Computed values

With r2SCAN+rVV10, we obtain for La2O2Cl (space group P4/nmm) a lowest plasma frequency of any direction of 0.13 eV, a highest plasma frequency of any direction of 1.99 eV, a root-mean-square Fermi velocity of 3.10 10⁵ m/s, a resistivity times mean free path of 58.6 10⁻¹⁶ Ω m², a resistivity times mean free path, along the best axis of 39.1 10⁻¹⁶ Ω m² and a spin polarisation of the current, negative for the minority spin of 0.0 %.
With r2SCAN, we obtain for Ta₂CoBe₃ (space group P6₃/mmc) a volume of 12 Å³/atom.
Experimentally, ZnCl2 (Pna21) has a formation enthalpy of -1.434 eV per atom (at 298 K). With r2SCAN, we obtain for ZnCl2 (space group Pna21) a formation energy of -1.4 eV/atom.
With r2SCAN, we obtain for TlAl3Te5 (space group P21) a volume of 35 Å³/atom.
Calculations on Ta₂Os₂Ga (space group R3̄m) with r2SCAN yield a bulk modulus of 268 GPa.
Experiment gives MnO2 (P42/mnm) a density of 5 g/cm³ (pyrolusite). Calculations on beta-MnO2 (space group P42/mnm) with PBE+U yield a density of 5.01 g/cm³.
Calculations on SrReO₃ (space group Pnma) with r2SCAN yield a density of 8.58 g/cm³ and a cohesive energy of 5.88 eV/atom.
With linear response in PBEsol, we obtain for BaRuP (space group P4/nmm) an electron-phonon coupling λ of 0.26.